First-principles data

We ran DFT-r2SCAN on Cd4HgS4Se(11-20) surface (R3m) (film thickness 8.3 Å) and found that its surface energy σ is 0.38 J/m².
We ran PBEsol+D3(BJ) on rock-salt NaCl(001) surface (Fm-3m) (film thickness 14.0 Å) and found that its surface energy σ is 0.36 J/m². As measured, the (001) surface of NaCl (Fm-3m) has a surface energy of 0.3 J/m² ((001) face, extrapolated to 0 K, cleavage or contact angle).
When bismuth orthotantalate (P-1) is calculated with DD-RSH-CAM, the calculated max. energy gap near EF is 4.876 eV and the calculated occupied-unoccupied gap is 4.876 eV. Measurements on it find a band gap of 3.06 eV (powder, UV-vis diffuse reflectance).
We ran DFT-r2SCAN on HfOsAs (P-62m) and found that its calculated band gap is 0.00 eV. Measurements on HfOsAs (P-62m) find a band gap of 0 eV (C22 (Fe2P type), a metal, no gap).
When a cadmium atom occupying a copper lattice site (site 2 of 4) in Cu3In2GaSe6 (C2) (1 of 6 replaced) is calculated with DFT-r2SCAN, the substitutional energy is 0.41 eV.
When F substituting for Cl in La3Ga4Cl (I4/mcm) (1 in 4) is calculated with r2SCAN+rVV10, the density of electronic states g(E) within roughly 0.4 eV on either side of the Fermi level is 0.344 states/eV per atom.
We ran DFT-r2SCAN on the (10-10) surface of BaZrPd2Sb2 (P-3m1) (11.8 Å film) and found that its density of electronic states g(E) within roughly 0.2 eV on either side of the Fermi level is 0.339 states/eV per atom.
We ran rVV10 on a bismuth atom occupying a tellurium lattice site (site 1 of 2) in W3S4Te2 (Cm) (1 of 6 replaced) and found that its substitutional energy is 1.37 eV.
When Zr3IrGa5(10-10) surface (P-62m) (film thickness 23.0 Å) is calculated with DFT-HSE06, the density of electronic states g(E) within roughly 0.2 eV on either side of the Fermi level is 0.272 states/eV per atom.
When a sodium atom occupying a niobium lattice site in double perovskite strontium aluminum niobate (1 of 4 replaced) is calculated with PBEsol+SOC (remark: doubtful: the moment doesn't fit the electron count, so bands are partly filled on this k-mesh), the net magnetic moment of the simulation cell (spin only) is 3.07 μ_B, the largest atomic spin magnetic moment is 0.268 μ_B and the largest magnitude of the atomic orbital moment μL is 0.006 μ_B.
When IrAgGe2 (Pmn21) is calculated with MACE-MPA-0 (machine-learned potential), the bulk modulus K is 118 GPa.
We ran DFT-PBEsol on LaHfAs2 (R-3m) and found that its wavenumber of the lowest-lying optical phonon at the Brillouin zone centre (negative if imaginary) is 102.4 cm^-1.